{"compound": "PtRh2Mo3", "space_group": "P4/mmm", "method": "GGA-PBEsol", "remark": "doubtful", "Drude plasma frequency for light polarized along c [eV]": 5.165}
{"compound": "Cd2Pt2La", "space_group": "I4/mmm", "system": "on the lattice of LaPt2Sn2", "method": "GGA-PBEsol", "remark": "doubtful", "Drude plasma frequency for light polarized along c [eV]": 4.270}
{"compound": "Mg2AuAg", "space_group": "I-4m2", "method": "GGA-PBEsol", "Drude plasma frequency for light polarized along c [eV]": 5.168, "ρ × λ (directional average) [10⁻¹⁶ Ω m²]": 13.81, "product of resistivity and electron mean free path in the ab plane [10⁻¹⁶ Ω m²]": 12.30, "out-of-plane (c-axis) ρλ product [10⁻¹⁶ Ω m²]": 18.34, "ΔE (vs. Fm-3m phase) [meV/atom]": 42.95, "isotropic Poisson ratio (VRH)": 0.325}
{"compound": "TaTiMoRh", "space_group": "P4mm", "method": "r²SCAN", "remark": "doubtful", "Drude plasma frequency for light polarized along c [eV]": 2.545}
{"compound": "Lu2TeS", "space_group": "R-3m", "method": "GGA-PBEsol", "remark": "doubtful", "Drude plasma frequency for light polarized along c [eV]": 1.324, "out-of-plane (c-axis) ρλ product [10⁻¹⁶ Ω m²]": 108.8}
{"compound": "GaCuSrBa", "space_group": "R3m", "method": "GGA-PBEsol", "remark": "doubtful", "Drude plasma frequency for light polarized along c [eV]": 2.184, "out-of-plane (c-axis) ρλ product [10⁻¹⁶ Ω m²]": 30.73}
{"compound": "delafossite PdCoO2", "space_group": "R-3m", "method": "r²SCAN+rVV10", "remark": "doubtful", "Drude plasma frequency for light polarized along c [eV]": 0.255, "experimental value": "plasma energy 0.285 eV (along c, at room temperature, from a fit to reflectance spectra, on a single crystal)"}
{"compound": "Al3Ru2", "space_group": "P-3m1", "method": "r²SCAN+D3(BJ)", "remark": "doubtful", "Drude plasma frequency for light polarized along c [eV]": 3.194}